Calculated properties

Compound & Space group & Case & Theory & Result & experimental value \\
\hline
Cu2S & P43212 & +0.5% uniaxial strain along [110] & PBEsol & volume 14.1 Å³/atom & unstrained Cu2S (P43212): volume 15.02 Å³/atom (diffraction) \\
TaP & P-6m2 & - & PBEsol & density 11.36 g/cm³; mean distance to the nearest neighbour 2.519 Å; lattice constant a 3.284 Å; lattice constant c 3.318 Å; mean distance from the P site to its 6 nearest neighbours 2.519 Å & TaP (I41md): density 11.1 g/cm³ (given as specific gravity) \\
TiMo2 & I4/mmm & - & r2SCAN & energy of formation -0.15 eV/atom & - \\
zinc-blende MgS & - & - & PBE0@PBE & calculated smallest direct gap 5.349 eV & - \\